When NiS2 (nickel disulphide) (Pnma) is calculated with WC (remark: doubtful: it includes the strain energy of another functional's geometry), the formation energy is -0.37 eV per atom. In the lab, NiS2 (Pa-3) shows a formation enthalpy of -140 kJ/mol (298 K).
We ran SCAN on S6SeSn4Te (R3m) (remark: doubtful: it includes the strain energy of another functional's geometry) and found that its formation energy is -0.37 eV per atom.
We ran DFT-LDA on Mo2S3Se (Cm) (remark: doubtful: it includes the strain energy of another functional's geometry) and found that its formation energy is -1.04 eV per atom.
When CCl2N2Sr2 (C2/m) is calculated with revPBE, the formation energy is -1.69 eV per atom.
We ran PW91 on orthorhombic nickel monogermanide (Pnma) (remark: doubtful: it includes the strain energy of another functional's geometry) and found that its formation energy is -0.29 eV per atom.
We ran PET-OMat-S+D3(BJ) (machine-learned potential) on SbSBr (antimony sulfide bromide) (Pnma) and found that its formation energy is -0.65 eV per atom.
We ran PET-OMat-S (machine-learned potential) on Te4Ti3 (C2/m) and found that its formation energy is -0.73 eV per atom.
We ran PBE+D3(BJ) on chalcopyrite GaInSb2 (remark: doubtful: it includes the strain energy of another functional's geometry) and found that its formation energy is -0.07 eV per atom.
When Mo3ReS8 (Pmm2) is calculated with rev-vdW-DF2, the formation energy is -0.88 eV per atom.
We ran DFT-LDA on Al2O6PbSn (R3) (remark: doubtful: it includes the strain energy of another functional's geometry) and found that its formation energy is -2.48 eV per atom.
When Hg3S2Se (Cm) is calculated with PET-MAD-S 1.6 (machine-learned potential), the formation energy is -0.23 eV per atom.
When GaIn3S2Se2 (Pm) is calculated with r2SCAN+D3(BJ), the formation energy is -0.70 eV per atom.
When Al5PtTh2 (Amm2) is calculated with r²SCAN, the formation energy is -0.64 eV per atom.
When RbSn3 (P63/mmc) is calculated with vdW-DF-cx (remark: doubtful: it includes the strain energy of another functional's geometry), the formation energy is -0.21 eV per atom.
When W2Se3Te (C2/m) is calculated with r2SCAN+D3(BJ), the formation energy is -0.47 eV per atom.
We ran PET-OMAD-S (machine-learned potential) on SiSn (P63mc) and found that its formation energy is 0.14 eV per atom.
When C5GeSi4Sn2 (Pm) is calculated with AM05 (remark: doubtful: it includes the strain energy of another functional's geometry), the formation energy is 0.30 eV per atom.
When a sheet of W2S3Se (Cm) (1 layer) is calculated with PBE+D3(BJ), the formation energy is -0.74 eV per atom.
We ran GGA-PBEsol on Pb3S2Se (P-3m1) and found that its formation energy is -0.55 eV per atom.
When Ga4RbSe4Te4Tl3 (C222) is calculated with DFT-LDA (remark: doubtful: it includes the strain energy of another functional's geometry), the formation energy is -0.50 eV per atom.
We ran GGA-PBEsol on Cs2NaS4Ta (Fddd) and found that its formation energy is -1.24 eV per atom.
We ran DFT-LDA on Ge5SiSn2 (P3m1) (remark: doubtful: it includes the strain energy of another functional's geometry) and found that its formation energy is 0.08 eV per atom.
When InAl3O6 (R3) is calculated with RPBE+D3 (remark: doubtful: it includes the strain energy of another functional's geometry), the formation energy is -2.49 eV per atom.
We ran SevenNet-0 (machine-learned potential) on FePb4Pd (I422) and found that its formation energy is 0.07 eV per atom.
We ran r²SCAN on MoPt2-type VPt2 (Immm) (remark: doubtful: it includes the strain energy of another functional's geometry) and found that its formation energy is -0.60 eV per atom. Measurements on VPt2 (Immm) find a formation enthalpy of -111.6 kJ/mol (direct synthesis calorimetry at 1473 K).
When MgSnCdZnO4 (Pmmm) is calculated with r²SCAN (remark: doubtful: it includes the strain energy of another functional's geometry), the formation energy is -1.46 eV per atom.
We ran MACE-MPA-0 (machine-learned potential) on Se4TeZn5 (I-4m2) and found that its formation energy is -0.66 eV per atom.
We ran MACE-MPA-0 (machine-learned potential) on Fe3Ni20B6 (Fm-3m) and found that its formation energy is -0.23 eV per atom.
We ran r²SCAN on C2TiZr (P4/mmm) (remark: doubtful: it includes the strain energy of another functional's geometry) and found that its formation energy is -0.96 eV per atom.
We ran PET-OMat-S (machine-learned potential) on Co3FeTi4 (Im-3m) and found that its formation energy is -0.40 eV per atom.
When AlCMoTi (P-3m1) is calculated with r²SCAN (remark: doubtful: it includes the strain energy of another functional's geometry), the formation energy is -0.54 eV per atom.
When MoS7TeW3 (Cm) is calculated with PBE+D3(BJ), the formation energy is -0.84 eV per atom.